| Formula | Space group | System | Theory | Remark | Result | expt. |
|---|---|---|---|---|---|---|
| Hf1 Si1 Ta1 | Ima2 | - | r²SCAN | - | unit-cell edge length a 5.132 Å; cell parameter along the b axis 6.335 Å; c 6.322 Å; crystal density 12.52 g/cm^3; average nearest-neighbor distance 2.652 Å; average distance between Si and its 10 nearest neighbours 2.675 Å | - |
| Ba1 Pt1 Zn1 | P6_3/mmc | Cd incorporated on the Zn sublattice, 1 in 12 | r²SCAN | - | unit-cell edge length a 4.452 Å; c 18.41 Å; average of the 3 shortest interatomic distances from the doping site 2.707 Å; relative change in volume per atom 0.976 % | - |
| Cd1 Hg5 Te6 | P3m1 | neutral vacant Hg site (site 1 of 5), 36-atom cell, from the pure elements | r2SCAN+D3(BJ)-ATM+SOC | doubtful: it includes the strain energy of another functional's geometry | E_form 1.61 eV | - |
| Cr5 V1 W2 | C2 | - | r²SCAN | - | average distance between V and its 8 nearest neighbours 2.557 Å; average distance between Cr and its 8 nearest neighbours 2.541 Å | - |
| Ag4 Al7 Ca3 | P-1 | neutral O at an interstitial site, 28-atom cell, from the pure elements | SevenNet-0 (machine-learned potential) | - | E_form -3.27 eV | - |
| Mg5 Ni1 Pd4(101) surface | P4/mmm | 11.8 Å film | PBEsol | - | surface energy per unit area 1.67 J/m^2 | - |
| L12 TaRh3 | - | Cr incorporated on the Ta sublattice, 1 in 8 | HISS | doubtful | total spin moment ms of the cell 2.84 μ_B; highest spin magnetic moment among all atomic sites 3.515 μ_B | - |
| InGa3P2Sb2 | P-4m2 | Ge substituting for Ga (next to 4 Sb), 1 in 12 | r²SCAN | - | substitutional energy 1.24 eV | - |
| HfGeTe | P4/nmm | (100) surface, 5.8 Å film | PBEsol | - | average nearest-neighbor distance 2.811 Å; film thickness measured between the outermost atomic centers 4.077 Å; shortest interatomic distance 2.693 Å | - |
| C3 Nb2 Y2(110) surface | C2/m | 9.7 Å film | HSE06 | - | E_vac − EF 2.37 eV | - |
| Hf1 Pt2 Se8 Sn1 | C2/m | neutral Hf antisite on the Pt site, 24-atom cell | rVV10 | - | D(E) averaged from about 0.4 eV below to about 0.4 eV above EF 0.267 states/eV per atom | - |
| NiBiO4 | I41md | - | MACE-MPA-0 (machine-learned potential) | - | lowest ω_opt(Γ) (< 0 if imaginary) 86.57 1/cm | - |
| SiO2 (silicon dioxide) | Ibam | Re incorporated on the Si sublattice (site 1 of 2), 1 in 12 | PBEsol | - | total spin moment ms of the cell 1 μ_B | - |
| Heusler Co2MnGa | Fm-3m | - | r2SCAN+rVV10 | - | D(E) averaged from about 0.4 eV below to about 0.4 eV above EF 0.763 states/eV per atom; DOS spin polarization near EF 11.38 %; highest spin magnetic moment among all atomic sites 2.975 μ_B | ordered moment 3 μB (L21, for Mn) |
| O7 V2 Y2 | C2/m | Cl incorporated on the O sublattice (site 3 of 3), 1 in 21 | PBEsol | - | total spin moment ms of the cell 7 μ_B; highest spin magnetic moment among all atomic sites 1.131 μ_B | - |
| Al1 As3 B1 Ga1(010) surface | Cm | 5.6 Å film | PBEsol | - | valence band maximum below the vacuum level 5.12 eV | - |
| TeO3 | R-3c | - | WC | - | calculated largest energy gap near the Fermi level 1.448 eV; calculated gap between the highest occupied and lowest unoccupied levels 1.448 eV | band gap 3.1 eV (reanalysis of a published diffuse reflectance spectrum) |
| Au1 In1 Sr1 | Pnma | - | PBEsol | - | volume per atom 25.5 Å3/atom | - |
| MgVO3 | Cmcm | N substituting for O (2-fold site), 1 in 24 | HSE06 | - | unit-cell edge length a 5.260 Å; cell parameter along the b axis 10.07 Å; c 5.217 Å; average distance from the dopant site to its nearest neighbor 1.566 Å; relative change in volume per atom 0.061 % | - |
| Hf3 O8 Ti1 | P-43m | N incorporated on the O sublattice (3-fold site), 1 in 16 | r²SCAN | - | total spin moment ms of the cell 0.999 μ_B; highest spin magnetic moment among all atomic sites 0.534 μ_B | - |
| F6 Na1 Rh1(001) surface | Fm-3m | 4.2 Å film | r²SCAN | - | valence band maximum below the vacuum level 7.87 eV | - |
| C2 Cr4 La3 Lu1 Si4 | Amm2 | - | HSE06 | - | calculated Eg 0.00 eV | - |
| Na6AsBi | P-6m2 | - | PBEsol | - | lowest ω_opt(Γ) (< 0 if imaginary) 44.92 1/cm | - |
| Mg4Pt2PdAu | R-3m | Ag substituting for Pt, 1 in 8 | PBEsol | - | substitutional energy 1.13 eV | - |